We ran PET-OMat-S (machine-learned potential) on the (111) face of L12 FePd₃ (4.5 Å thick film) and found that its surface energy per unit area is 1.42 J/m². We ran DFT-PBE on the (11-20) face of Pb₄GeSeTe₄ (#160) (6.6 Å thick film) and found that its electron affinity (EA) is 4.05 eV. We ran SevenNet-l3i5+D3(BJ) (machine-learned potential) on Bi2Sb2S3Te2Se (Cm) and found that its volume per atom is 26.6 Å3/atom. When the (110) surface of NiCuSi (F-43m) (5.7 Å film) is calculated with DFT-PBEsol, the work function φ is 4.75 eV. When WRuN (P4/nmm) is calculated with DFT-r2SCAN, the theoretical band-gap energy is 0.00 eV. We ran DFT-PBEsol on CdTaVO6 (Cm) and found that its volume per atom is 12.5 Å3/atom. We ran DFT-r2SCAN on the (001) surface of Cu3Al (Pmmn) (9.1 Å film) and found that its density of electronic states g(E) within roughly 0.2 eV on either side of the Fermi level is 0.318 states/eV per atom. When a sheet of BiSbSe2Te (R3m) (1 layer) is calculated with DFT-PBE, the E_vac − E_VBM is 5.57 eV. We ran DFT-PBEsol on TiVAl2O6 (R-3) and found that its unit-cell parameter a is 4.958 Å and its lattice constant c is 14.12 Å. We ran PET-OMat-S (machine-learned potential) on CoNi₃H₄ (#221) and found that its bulk modulus is 211 GPa. We ran optB88-vdW on the point defect Pb_Cd in Pt₃Cd (#221) (1 out of 8) (remark: doubtful: it includes the strain energy of another functional's geometry) and found that its substitutional energy is 0.93 eV. In experiments on MgSiO3 (Pbca), the Poisson's ratio is 0.215 (295 K, Voigt-Reuss-Hill average of measured elastic constants) and the Debye temperature is 732 K (single crystal, from elastic constants, mean sound speed from measured single-crystal elastic constants). In experiments on MgSiO3 (bridgmanite, Pnma), the transverse speed of sound is 6.69 km/s. In experiments on MgSiO3 (perovskite, Pnma), the longitudinal speed of sound is 10.94 km/s (298 K, isotropic average). When MgSiO3 (R3c) is calculated with MACE-MPA-0 (machine-learned potential), the elastic tensor component C44 is 120.2 GPa, the Poisson's ratio (Hill) is 0.243, the longitudinal wave speed cL in a polycrystal is 10.12 km/s, the polycrystalline transverse sound velocity is 5.892 km/s and the elastic Debye temperature θD is 947.9 K.